| Compound | Space group | Functional | ε(0) | experiment |
|---|---|---|---|---|
| K$_{3}$NaFeCl$_{6}$ | C2/c, #15 | r²SCAN+U+rVV10 and HSE06 | 5.6 | - |
| BiNiO(AsO$_{4}$) | P-1, #2 | r²SCAN+U and HSE06 | 12.7 | - |
| hafnium iodide | C2/c, #15 | r²SCAN and r²SCAN+rVV10 | 7.0 | - |
| δ-gadolinium disilicate | Pnma, #62 | GGA-PBEsol | 11.1 | - |
| NaFeAs | P4/nmm | r²SCAN and PBEsol+U | 26.3 | - |
| SrCa5Te6 | C2/m | r²SCAN and r²SCAN+rVV10 | 11.1 | - |
| Ge$_{3}$Te$_{2}$Se | P3m1, #156 | r²SCAN and r²SCAN+rVV10 | 87.5 | - |
| La4MgTi3O12 | P-1 | r²SCAN+U and HSE06 | 28.4 | - |
| Ba$_{2}$Cu$_{2}$VF$_{12}$ | P-1, #2 | r²SCAN+U and HSE06 | 10.3 | - |
| La$_{2}$Mo$_{2}$O$_{7}$ | Pnnm, #58 | r²SCAN+U and HSE06 | 31.3 | - |
| NdBi2O4Cl | P4/mmm | r²SCAN | 30.2 | - |
| CdBeO$_{2}$ | I-42d, #122 | r²SCAN | 11.5 | - |
| Zn$_{2}$CoO$_{4}$ | P4$_{1}$22, #91 | r²SCAN+U and HSE06 | 12.2 | - |
| LaYSb$_{2}$O$_{8}$ | I-4, #82 | r²SCAN | 20.2 | - |
| Na$_{2}$BaCoV$_{2}$O$_{8}$ | P-3, #147 | r²SCAN+U and HSE06 | 11.6 | - |
| CuAsP | P21/c | r²SCAN | 16.5 | - |
| iron dichloride | C2/m, #12 | r²SCAN+U+rVV10 and HSE06 | 6.1 | - |
| InRhF$_{6}$ | R-3, #148 | r²SCAN | 5.3 | - |
| MgGeO3 | P21/m | r²SCAN and r²SCAN+rVV10 | 6.7 | MgGeO3 (Pbca): static permittivity 6.8 (polycrystal, microwave dielectric measurement) |
| Ba$_{3}$PtSe$_{2}$ | Immm, #71 | r²SCAN and r²SCAN+rVV10 | 14.4 | - |
| NiAlS$_{2}$ | I2$_{1}$2$_{1}$2$_{1}$, #24 | r²SCAN+U and HSE06 | 7.8 | - |
| Ba2Pd(PO4)2 | C2/m | r²SCAN | 6.8 | - |
| CaFeF$_{5}$ | P2$_{1}$/c, #14 | r²SCAN+U and HSE06 | 7.4 | - |
| Ba$_{2}$Ti$_{6}$O$_{13}$ | C2/m, #12 | r²SCAN+U and HSE06 | 35.0 | - |